First-principles data

DFT (LDA) gives Mg2HfZrN4 [P2/m] (+1% biaxial strain in the (001) plane) a calculated Eg (direct) of 1.077 eV.
DFT-HSE06 gives Ca4NiS6 [R-3c] a calculated Eg (direct) of 1.008 eV.
DFT-r2SCAN gives CuNiSbS3 [P212121] (-0.5% biaxial strain in the (001) plane) a calculated Eg (direct) of 0.474 eV.
GW (G0W0 from PBEsol) predicts that tungsten diselenide [P-6m2] (at 8 GPa) has a calculated Eg (direct) of 2.404 eV. As measured, WSe2 (P63/mmc) has a smallest direct gap of 1.69 eV (as the energy of the A exciton, extrapolated to 0 K, by reflectance contrast spectroscopy, on a flake 20 nm thick).
M08-HX gives CZTS [Pmn21] a calculated Eg (direct) of 4.276 eV and a median energy of optical excitations of 9.667 eV.
DFT-HSE06 gives Ga7P5Sb2 [R3m] a calculated Eg (direct) of 0.459 eV.
DFT-HSE06 gives KIrSe2 [R-3m] (on the lattice of KIrS2) a calculated Eg (direct) of 2.213 eV, a Hill shear modulus of 46.09 GPa, an E_Hill of 121.9 GPa, a C11 of 225.1 GPa, a C12 of 91.29 GPa and a C13 of 84.37 GPa.
MGGAC predicts that cubic Ba2BiTaO6 [Fm-3m] has a calculated Eg (direct) of 2.950 eV. In the lab, Ba2BiTaO6 (R-3) shows a band gap of 3.2 eV (film, 40 nm, optical absorption).
DFT-HSE06 gives Al8N4AsP3 [Cm] (+1.5% uniaxial strain along [010]) a calculated Eg (direct) of 0.833 eV, an energy difference ΔE with respect to the unstrained lattice of 2.028 meV atom⁻¹ and a uniaxial stress (+ tensile, − compressive) of 2.942 GPa.
DD-PBE0 predicts that BeMg4Te5 [I-4] has a calculated Eg (direct) of 3.515 eV.
MVS predicts that magnesium hexafluorogermanate [P-31c] has a calculated Eg (direct) of 7.562 eV.
GW (G0W0 from r2SCAN) predicts that C8H8OS2 [P-1] (+0.5% biaxial strain in the (001) plane) has a calculated Eg (direct) of 4.081 eV.